* ruthenium manganese germanide Ru$_2$MnGe (Fm$\bar{3}$m, #225): SCAN spin moment of Mn 3.31 μB; vs measured: ordered moment 3.8 μB (for Mn, neutron diffraction)
* hexagonal Mn$_5$Si$_3$ (P6$_3$/mcm, #193): r²SCAN+D3 spin moment of Mn 3.22 μB; vs measured: ordered moment 2.3 μB (for Mn, the largest of the sites' moments)
* rutile manganese(II) fluoride: GGA-PBE spin moment of Mn 4.18 μB; vs measured: ordered moment 5 μB (rutile, for Mn)
* helvite (Mn$_4$Be$_3$Si$_3$O$_{12}$S): DFT-LDA spin moment of Mn 3.76 μB
* Mn3Ta2O8 (I41/a): revPBE spin moment of Mn 4.13 μB
* manganese germanium diarsenide (I$\bar{4}$2d, #122): optB88-vdW spin moment of Mn 3.69 μB
* zincblende manganese sulfide: vdW-DF2 spin moment of Mn 3.93 μB; vs measured: ordered moment 5 μB (β, zinc blende, for Mn)
* rhodochrosite (manganese carbonate): revPBE spin moment of Mn 4.26 μB; vs measured: ordered moment 5 μB (calcite, for Mn)
* barium manganese antimonide BaMn$_2$Sb$_2$ (I4/mmm, #139): HSEsol spin moment of Mn 4.35 μB; vs measured: ordered moment 3.83 μB (for Mn, at 6 K, by neutron diffraction, on a single crystal)
* Mn2Al3Si3O11(OH)3 (P21/m): B3LYP spin moment of Mn 4.29 μB
* full-Heusler MnRu$_2$Si: r²SCAN spin moment of Mn 3.31 μB
* manganese metasilicate clinopyroxene: GGA-PBEsol spin moment of Mn 4.01 μB